First-principles data

wurtzite AlN (P63mc), +1.6% biaxial strain in the (10-10) plane by DFT-LDA => unit-cell parameter c 5.012 Å, density 3.282 g/cm3, ⟨dNN⟩ 1.879 Å, minimum first-shell coordination distance d_min of Al 1.879 Å, d_max from Al to its first coordination shell 1.902 Å, (101̄0) out-of-plane strain -0.978 %; vs observed: unstrained AlN (hexagonal, P63mc): density 3.26 g/cm³ (theoretical); unstrained AlN (wurtzite, P63mc): a = 3.11, c = 4.97 Å
WTeO₆ (P4/mmm) by DFT (PBEsol) (remark: doubtful) => unit-cell parameter c 3.795 Å
InCrO₃ (R3c), biaxially strained by +1% in the (101̄0) plane by DFT (PBE) => unit-cell parameter c 13.99 Å, density 6.264 g/cm3, ⟨dNN⟩ 2.024 Å, minimum first-shell coordination distance d_min of O 1.992 Å, d_max from O to its first coordination shell 2.300 Å, (101̄0) out-of-plane strain -0.839 %
CeRu₂Si₂ (I4/mmm), biaxially strained by -2% in the (100) plane by DFT (PBEsol) => unit-cell parameter c 9.410 Å, density 8.160 g/cm3, ⟨dNN⟩ 2.494 Å, minimum first-shell coordination distance d_min of Ru 2.348 Å, d_max from Ru to its first coordination shell 2.377 Å, (100) out-of-plane strain 1.889 %; vs observed: unstrained CeRu2Si2 (body-centred tetragonal ThCr2Si2 type, I4/mmm): a = 4.197, c = 9.797 Å (diffraction)
ordered AlAs₀.₅P₀.₅ (R3m), biaxially strained by +1.5% in the (112̄0) plane by DFT (PBEsol) => unit-cell parameter c 39.21 Å, density 3.001 g/cm3, ⟨dNN⟩ 2.414 Å, minimum first-shell coordination distance d_min of P 2.394 Å, d_max from P to its first coordination shell 2.424 Å, (112̄0) out-of-plane strain -0.906 %
SiO₂ (P6₄22), under uniaxial strain of -0.5% in the [112̄0] direction by r2SCAN meta-GGA => unit-cell parameter c 5.559 Å, density 2.437 g/cm3, ⟨dNN⟩ 1.608 Å, minimum first-shell coordination distance d_min of Si 1.607 Å, d_max from Si to its first coordination shell 1.608 Å, mean transverse strain ε_trans 0.162 %; vs observed: unstrained SiO2 (high quartz (hexagonal), P6222): a = 5.01, c = 5.47 Å (high-temperature form); unstrained SiO2 (β-quartz, P6222): density 2.533 g/cm³
Ni₉GaAl₂ (P4/mmm), under uniaxial strain of +2% in the [100] direction by DFT-LDA => unit-cell parameter c 10.38 Å, density 8.478 g/cm3, ⟨dNN⟩ 2.446 Å, minimum first-shell coordination distance d_min of Ga 2.448 Å, d_max from Ga to its first coordination shell 2.484 Å, mean transverse strain ε_trans -0.778 %
Bi₂Mn₂O₃Se₂ (I4/mmm), under uniaxial strain of +2% in the [100] direction by DFT (PBE) (remark: not the ground state) => unit-cell parameter c 19.28 Å, density 7.721 g/cm3, ⟨dNN⟩ 2.325 Å, minimum first-shell coordination distance d_min of Bi 2.355 Å, d_max from Bi to its first coordination shell 2.383 Å, mean transverse strain ε_trans -0.737 %
AlBAs₂ (P6̄m2) by PBE+D3(BJ) (remark: doubtful) => unit-cell parameter c 6.665 Å
Al2TeSe (R3m) by PBE+D3(BJ) (remark: doubtful) => unit-cell parameter c 24.96 Å
CuIn₄ (I4/mmm), under uniaxial strain of -3% in the [100] direction by DFT (PBE) => unit-cell parameter c 22.16 Å, density 7.355 g/cm3, ⟨dNN⟩ 3.003 Å, minimum first-shell coordination distance d_min of Cu 2.870 Å, d_max from Cu to its first coordination shell 2.870 Å, mean transverse strain ε_trans 1.550 %
HfTeF₂ (P4/mmm), biaxially strained by -1% in the (001) plane by DFT (PBEsol) => unit-cell parameter c 5.478 Å, density 6.318 g/cm3, ⟨dNN⟩ 2.208 Å, minimum first-shell coordination distance d_min of Hf 2.032 Å, d_max from Hf to its first coordination shell 2.032 Å, (001) out-of-plane strain 0.105 %
LiBr (P63/mmc), -1% biaxial strain in the (10-10) plane by DFT (PBE) => unit-cell parameter c 6.390 Å, density 3.511 g/cm3, ⟨dNN⟩ 2.730 Å, minimum first-shell coordination distance d_min of Li 2.730 Å, d_max from Li to its first coordination shell 2.757 Å, (101̄0) out-of-plane strain 0.615 %; vs observed: unstrained LiBr (Fm-3m): density 3464 kg/m³, or 3.464 g/cm³ (298 K)
W₃ReSe₈ (P6̄m2), under uniaxial strain of -0.8% in the [112̄0] direction by PBE+D3(BJ) => unit-cell parameter c 25.52 Å, density 9.666 g/cm3, ⟨dNN⟩ 2.529 Å, minimum first-shell coordination distance d_min of Se 2.524 Å, d_max from Se to its first coordination shell 2.536 Å, mean transverse strain ε_trans 0.128 %
Ir₂Pd₂GeSi (P3m1), biaxially strained by +0.5% in the (101̄0) plane by DFT (PBE) => unit-cell parameter c 6.232 Å, density 12.67 g/cm3, ⟨dNN⟩ 2.478 Å, minimum first-shell coordination distance d_min of Ge 2.461 Å, d_max from Ge to its first coordination shell 2.569 Å, (101̄0) out-of-plane strain -0.619 %
NbCrSe₂ (P6̄m2), biaxially strained by -2% in the (101̄0) plane by DFT (PBEsol) (remark: not the ground state) => unit-cell parameter c 8.088 Å, density 6.361 g/cm3, ⟨dNN⟩ 2.429 Å, minimum first-shell coordination distance d_min of Nb 2.544 Å, d_max from Nb to its first coordination shell 2.560 Å, (101̄0) out-of-plane strain 1.167 %
PdSe (P42/m), -1% uniaxial strain along [100] by DFT (PBEsol) => unit-cell parameter c 6.936 Å, density 7.902 g/cm3, ⟨dNN⟩ 2.433 Å, minimum first-shell coordination distance d_min of Pd 2.427 Å, d_max from Pd to its first coordination shell 2.457 Å, mean transverse strain ε_trans 0.391 %; vs observed: unstrained PdSe (B34, P42/m): a = 6.73, c = 6.91 Å; unstrained PdSe (P42/m): density 7.8 g/cm³
Rb2TeCl3Br3 (R3m), +4.5% uniaxial strain along [11-20] by DFT (PBEsol) => unit-cell parameter c 17.89 Å, density 3.634 g/cm3, ⟨dNN⟩ 2.841 Å, minimum first-shell coordination distance d_min of Cl 2.539 Å, d_max from Cl to its first coordination shell 2.546 Å, mean transverse strain ε_trans -1.202 %
Cs₂Pt (P6₃/mmc) by DFT (PBEsol) => unit-cell parameter c 7.659 Å, density 7.204 g/cm3
AlB₂P₂As (P3m1), biaxially strained by +3% in the (101̄0) plane by DFT (PBEsol) => unit-cell parameter c 9.250 Å, density 3.398 g/cm3, ⟨dNN⟩ 2.094 Å, minimum first-shell coordination distance d_min of Al 2.392 Å, d_max from Al to its first coordination shell 2.442 Å, (101̄0) out-of-plane strain -1.789 %
NiAs-type PtSn, under uniaxial strain of -1% in the [112̄0] direction by DFT (PBEsol) => unit-cell parameter c 5.445 Å, density 13.03 g/cm3, ⟨dNN⟩ 2.731 Å, minimum first-shell coordination distance d_min of Sn 2.740 Å, d_max from Sn to its first coordination shell 2.741 Å, mean transverse strain ε_trans 0.393 %; vs observed: unstrained PtSn (NiAs type, P63/mmc): a = 4.1, c = 5.42 Å; unstrained PtSn (niggliite, nickeline group, P63/mmc): density 13.18 g/cm³
Hg₄MgSeTe₄ (I4̄), under uniaxial strain of +0.75% in the [110] direction by DFT (PBE) => unit-cell parameter c 6.516 Å, density 6.706 g/cm3, ⟨dNN⟩ 2.777 Å, minimum first-shell coordination distance d_min of Mg 2.815 Å, d_max from Mg to its first coordination shell 2.818 Å, mean transverse strain ε_trans -0.284 %
Cu₃PTe₄ (I4̄2m), biaxially strained by -1% in the (100) plane by r2SCAN meta-GGA => unit-cell parameter c 11.54 Å, density 5.989 g/cm3, ⟨dNN⟩ 2.533 Å, minimum first-shell coordination distance d_min of Te 2.522 Å, d_max from Te to its first coordination shell 2.576 Å, (100) out-of-plane strain 1.156 %
TiN (P63/mmc), +2% uniaxial strain along [11-20] by DFT (PBEsol) => unit-cell parameter c 10.47 Å, density 5.286 g/cm3, ⟨dNN⟩ 2.117 Å, minimum first-shell coordination distance d_min of N 2.105 Å, d_max from N to its first coordination shell 2.168 Å, mean transverse strain ε_trans -0.365 %; vs observed: unstrained TiN (NaCl type, Fm-3m): density 5.44 g/cm³